Computed values

[rev-vdW-DF2] Sb2Se3 (space group P-3m1): formation energy per atom = -0.26 eV per atom [lab value: Sb2Se3 (Pnma): formation enthalpy = -127.7 kJ/mol (298 K)]
[GGA-PBEsol] Ni3In (space group P63/mmc), spins ferromagnetic: formation energy per atom = -0.10 eV per atom [lab value: Ni3In (P63/mmc): formation enthalpy = -47.1 kJ/mol (at 298 K)]
[r²SCAN] Zr3TaGa2C2 (space group P-3m1): formation energy per atom = -0.80 eV per atom
[r²SCAN] cubic Ti3SnO (space group Pm-3m, no. 221) (remark: doubtful): formation energy per atom = -1.29 eV per atom